Simulation summary

PBEsol predicts that the palladium iridium nickel germanide PdIrNi2Ge2 [P-6m2, no. 187] has a volume of 13.2 Å³/atom.

As measured, SnTe (NaCl type, Fm-3m) at ambient pressure has a band gap of 0.18 eV (300 K). v2-sregTM gives SnTe [Pm-3m] (at 2 GPa) a calculated band gap of 0.00 eV.

PBEsol+DMFT predicts that NiAuAgSn2 [P3m1] has a largest lasting moment of a d shell in the paramagnet of 0.028 μB, a largest instantaneous moment of a d shell of 0.939 μB and a mass enhancement of the quasiparticles of 1.110.

In the lab, H8NC3Cl (P21/c) shows a = 5.255 Å (single crystal, 293 K, single-crystal X-ray diffraction, on the paper's own axes). r²SCAN predicts that H8NC3Cl [P21/c] has a lattice constant a of 5.258 Å, a lattice constant b of 14.98 Å, a lattice constant c of 7.563 Å, a density of 1.255 g/cm³, a mean distance to the nearest neighbour of 1.156 Å and a β of the conventional cell of 123.8 °.

Measurements on C30H10F6N2O4S2 (P21/c) find a = 18.764, b = 4.777, c = 13.468 Å (single crystal, 296 K, single-crystal X-ray diffraction, on the paper's own axes). r2SCAN+D3(BJ) predicts that C30H10F6N2O4S2 [P21/c, no. 14] (at 4 GPa) has a lattice constant a of 16.78 Å, a lattice constant b of 4.733 Å, a lattice constant c of 12.63 Å, a density of 2.121 g/cm³, a mean distance to the nearest neighbour of 1.243 Å and a shortest distance from H to its first shell of neighbours of 1.074 Å.

PET-OMat-S (machine-learned potential) predicts that intermetallic TiNbCo3Al3 [Pmm2, no. 25] has a volume of 13.8 Å³/atom.

PBEsol gives Sn3Ge2Si [P3m1] (-0.75% biaxial strain in the (0001) plane) a density of states within about 0.4 eV of the Fermi level of 0.170 states/eV per atom, an energy relative to the unstrained cell of 1.145 meV/atom and a mean in-plane stress, positive in tension of -0.830 GPa.

mBJ predicts that Cs3 O4 Sb1 [Imm2, no. 44] (on the lattice of Cs3BiO4) has a calculated smallest direct gap of 4.957 eV.

HISS gives intermetallic Nb5In3 [Cmmm, no. 65] a density of states within about 0.2 eV of the Fermi level of 0.428 states/eV per atom.

LDA predicts that ordered GaP0.6As0.4 [C2, no. 5] (-3% biaxial strain in the (010) plane, other dimensions held) has a mean electron mass of 0.30 m_e.

PBEsol gives the hafnium niobium phosphide HfNb2P [Cmcm, no. 63] (at 20 GPa) a density of states within about 0.2 eV of the Fermi level of 0.481 states/eV per atom.

PBEsol predicts that the zinc tin sulfide ZnSnS [P21/m, no. 11] has a density of states within about 0.2 eV of the Fermi level of 0.210 states/eV per atom, a shear modulus (Hill average) of 17.52 GPa, a Young's modulus (Hill average) of 46.23 GPa, a Poisson's ratio (Hill average) of 0.320, a longitudinal speed of sound in a polycrystal of 3.455 km/s and a transverse speed of sound in a polycrystal of 1.778 km/s.

r²SCAN gives intermetallic WNi5Al4 [P4/mmm, no. 123] (+1.5% biaxial strain in the (001) plane) a strain normal to the (001) plane of -1.836 %.

DSH predicts that zircon-type BiVO4 has a calculated band gap of 4.55 eV.

r²SCAN gives LaPtPdIn2 [P4/nmm] (+0.75% shear strain between [110] and [001]) (remark: doubtful: it relaxed to a cell whose proportions differ from the given one's by over 8%) a density of states within about 0.2 eV of the Fermi level of 0.679 states/eV per atom, an energy relative to the unstrained cell of -0.517 meV/atom and a shear stress of -0.149 GPa.

WC gives the lithium zirconium rhodium silicide LiZrRhSi [F-43m, no. 216] an energy of formation of -0.82 eV/atom.

mBEEF gives VW2Pd12 [I4/m] a density of states within about 0.4 eV of the Fermi level of 0.753 states/eV per atom.

r2SCAN+rVV10 gives C5 Fe1 O5 [C2/c, no. 15] (+2.4% biaxial strain in the (100) plane) an energy relative to the unstrained cell of 1.107 meV/atom and a mean in-plane stress, positive in tension of 0.446 GPa.

PBEsol predicts that Ge3 S1 Se1 Te1 [Cm, no. 8] has a volume of 22.5 Å³/atom.

LDA (VWN) predicts that MgTi3Pt4 [R-3m] has a density of states within about 0.2 eV of the Fermi level of 0.867 states/eV per atom.

PBEsol+DMFT predicts that the scandium cobalt arsenide Sc2CoAs [Amm2, no. 38] (-2.4% biaxial strain in the (010) plane) has a largest lasting moment of a d shell in the paramagnet of 0.269 μB, a largest instantaneous moment of a d shell of 1.431 μB and a mass enhancement of the quasiparticles of 1.277.

LAK gives intermetallic Sc3Pd2Al4 [P-6, no. 174] (on the lattice of Sc3Pd2In4) a density of states within about 0.2 eV of the Fermi level of 0.354 states/eV per atom.

HSE06 gives intermetallic WRu4NiAl2 [R-3m, no. 166] (+2.4% biaxial strain in the (10-10) plane) a density of states within about 0.2 eV of the Fermi level of 0.464 states/eV per atom, an energy relative to the unstrained cell of 22.68 meV/atom and a mean in-plane stress, positive in tension of 10.89 GPa.

LDA gives Co2 Ga1 Ir2 Mn2 Si1 [P-4m2, no. 115] (remark: doubtful) a magnetocrystalline anisotropy (positive for an easy axis) of -0.017 meV/atom.

PBEsol gives intermetallic Mo3Ru4Ti [I4/mmm, no. 139] a density of states within about 0.2 eV of the Fermi level of 1.071 states/eV per atom.

PBEsol gives intermetallic Ti2VSn [Cmcm, no. 63] (on the lattice of Ti2NbSn) a density of states within about 0.2 eV of the Fermi level of 1.079 states/eV per atom.

r²SCAN gives ScZrP2 [R-3m] an energy of formation of -1.63 eV/atom.

rVV10 gives the hafnium molybdenum selenide HfMo2Se8 [P-3m1, no. 164] an energy of formation of -0.24 eV/atom.

HSE06 gives intermetallic W2NiPt [Pmm2, no. 25] (at 2 GPa) a volume of 14.1 Å³/atom.

PBEsol gives BaSr3Ca4Bi4S2 [Amm2] an energy of formation of -1.31 eV/atom.

SCAN+rVV10 predicts that Cu2TiSe2Te [Imm2] (+3% biaxial strain in the (001) plane, other dimensions held) has a hole mass (harmonic mean over directions) of 0.687 m_e.

RPA@r2SCAN gives ordered InAs0.5Sb0.5 [P4/nmm, no. 129] (started as P4/nmm) an energy of formation of -0.01 eV/atom.